Calculated properties

With PET-OMat-S (machine-learned potential), we obtain for monoclinic ordered Ga0.25In0.75P0.25Sb0.5As0.25 (Pm) (remark: without LO-TO splitting) a highest-frequency Γ mode without LO–TO splitting of 300 1/cm. With MACE-MPA-0 (machine-learned potential), we obtain for rhombohedral ordered Mg0.5Hg0.5Se0.5Te0.5 (R3m) a lowest optical-branch frequency at the BZ center (negative for an imaginary mode) of 38.48 1/cm. With r²SCAN, we obtain for orthorhombic ordered CoNiSn0.5Si3.5 (Fmm2) an average DOS within approximately ±0.4 eV of the Fermi level of 0.192 states/eV per atom. Calculations on tetragonal Lu2MgO4 (I4/mmm) with PBEsol yield a CBM effective mass of 0.34 m_e. With PBEsol, we obtain for cubic MoNa2O4 (+1% strain along the [001] axis, no transverse cell relaxation) (remark: doubtful: the result may have an error that comes from the set-up or the analysis) a CBM effective mass of 4.41 m_e. With WC, we obtain for tetragonal ZnLiAgS2 (I-4m2) a calculated min. direct gap of 0.737 eV. With GFN1-xTB (tight binding), we obtain for omega-phase Ti (under biaxial strain of +1% in the (10-10) plane) (remark: without LO-TO splitting) a highest-frequency Γ mode without LO–TO splitting of 280 1/cm. With PBE, we obtain for cubic ScMg4Na (F-43m) (+2.4% strain along the [111] axis, no transverse cell relaxation) a calculated band-gap energy of 0.0 eV. With SevenNet-0 (machine-learned potential), we obtain for Fe2CoPd2Ni3 (C2/m) (-0.8% biaxial strain in the (010) plane) a strain energy of 1.558 meV/atom and a mean in-plane stress σ∥ (positive = tensile) of -2.573 GPa. With PBE+D4, we obtain for tetragonal AlGa2PAs2 (I-4m2) a heat of formation of -0.4 eV/atom. Calculations on trigonal ordered Cd0.5Mg0.5S0.5Se0.5 (P3m1) (under biaxial strain of -0.75% in the (0001) plane) with revTPSS yield a calculated min. direct gap of 1.886 eV. With PET-MAD-S 1.6 (machine-learned potential), we obtain for an atomically thin sheet of As2S3 (remark: doubtful: it relaxed to a cell whose proportions differ from the given one's by over 8%) a lowest optical-branch frequency at the BZ center (negative for an imaginary mode) of 31.82 1/cm. Calculations on M'-TaYO4 (uniaxial strain ε = +1.6% along [100]) with PBE (remark: doubtful) yield a CBM effective mass of 1.81 m_e. Calculations on trigonal AuAg2Cl3 (P-3m1) (at the lattice parameters of Ag2AuBr3) with PW91 (remark: doubtful: the gap is so narrow that the bands may be crossed or inverted) yield a calculated min. direct gap of 0.243 eV. With revPBE, we obtain for monoclinic WZnO4 (P2/c) a V/N of 12 Å^3/atom. When it is measured, the volume is 11.07 Å³/atom (293 K, diffraction). With r²SCAN, we obtain for cubic SnMo (P2_13) an average DOS within approximately ±0.2 eV of the Fermi level of 0.896 states/eV per atom. With rev-vdW-DF2, we obtain for trigonal Pb3P2As4Cl4 (P3m1) (at a pressure of 6 GPa) (remark: doubtful) an average DOS within approximately ±0.4 eV of the Fermi level of 0.214 states/eV per atom. Calculations on cubic VRbKF6 (F-43m) with PBEsol yield an average DOS within approximately ±0.2 eV of the Fermi level of 0.840 states/eV per atom, a spin polarisation in the vicinity of the Fermi level of 100 % and a maximum site-projected spin moment of 0.951 Bohr magnetons. Calculations on cubic Laves phase Cu2Mg with PBEsol yield an average DOS within approximately ±0.2 eV of the Fermi level of 0.408 states/eV per atom and a temperature of fusion (T_fus) of 1175 K. As measured, it has a melting point of 819 °C (thermal analysis). With r²SCAN, we obtain for B1 CaO (at a pressure of 8 GPa) a V/N of 13 Å^3/atom. As measured, CaO (Fm-3m) at ambient pressure has a volume of 13.97 Å³/atom (293 K, diffraction). With PBE+D3, we obtain for ZnTe (P63mc) a V/N of 29 Å^3/atom. Experimentally, ZnTe (F-43m) has a volume of 28.08 Å³/atom (diffraction). With LDA, we obtain for α-Ta2C (P-3m1) (under biaxial strain of -1.2% in the (0001) plane) (remark: doubtful) a ⟨vF⟩ of 3.835 10⁵ m/s. With r2SCAN+rVV10, we obtain for orthorhombic ordered PbS0.5Se0.5 (Amm2) a hole eff. mass (directional harmonic avg.) of 0.220 m_e. With PBEsol, we obtain for RhAl4 (I4/m) a calculated band-gap energy of 0.0 eV.